Simulation summary

| formula | space group | system | experiment | functional | remark | result |
|---|---|---|---|---|---|---|
| ordered GaSb0.75As0.25 | Cm | - | GaSb0.75As0.25 (alloy, F-43m): band gap 0.68 eV (polycrystal, 300 K, optical) | SCAN | - | calculated band gap 0.00 eV |
| CoNiTe4 | P-3m1 | 1 + 1 superlattice | - | DFT (PBEsol) | - | energy of formation -0.26 eV per atom |
| zirconium nitride (ZrN) | P63/mmc | - | - | LAK | - | density of states within about 0.4 eV of the Fermi level 0.287 states/eV per atom |
| molybdenum ditelluride (MoTe2) | - | nanosheet | - | rev-vdW-DF2 | - | electron affinity 3.97 eV |
| Ba4BiSb | I4mm | 1 + 1 superlattice | - | DFT (r2SCAN) | - | energy of formation -1.04 eV per atom |
| molybdenum diselenide (MoSe2) | - | nanosheet, two layers, parallel, Se over Mo | - | DFT (PBEsol) | doubtful | electron affinity 4.02 eV |
| Bi2Se3 | - | sheet, two layers, turned 180°, Se over Se | - | PBE+D4 | - | ionization potential 5.72 eV |
| Al2GaSb3 | I-4m2 | - | - | DFT (PBE) | - | density 4.484 g/cm³; mean distance to the nearest neighbour 2.696 Å; lattice constant a 4.409 Å; lattice constant c 18.63 Å; mean distance from Al to its 4 nearest neighbours 2.697 Å |
| vanadium disulfide (VS2) | - | nanosheet, two layers, turned 180°, S over a hollow | - | PBE+D3(BJ) | - | net moment 0.29 μB per atom |
| Co4NiPtCu2 | P2/m | 1 + 1 superlattice | - | EAM (force field) | - | bulk modulus 170 GPa |
| GaAs | R-3m | - | GaAs (F-43m): volume 22.59 Å³/atom (diffraction) | PBE+D3 | - | volume 23.8 Å³ per atom |
| hexagonal titanium diboride | - | - | volume 8.59 Å³/atom (diffraction) | DFT (PBEsol) | - | volume 8.4 Å³ per atom |
| cadmium chloride (CdCl2) | - | nanosheet, two layers, parallel, Cl over Cd | - | PBE+D3(BJ) | - | electron affinity 4.23 eV |
| InGa2PSb2 | P3m1 | - | - | DFT (PBEsol) | - | volume 27.5 Å³ per atom |
| molybdenum disulfide (MoS2) | - | nanosheet, two layers, parallel, S over a hollow | - | LAK | doubtful | electron affinity 4.23 eV |
| CdNiO2 | P3m1 | - | - | DFT-LDA | - | calculated band gap 0.00 eV |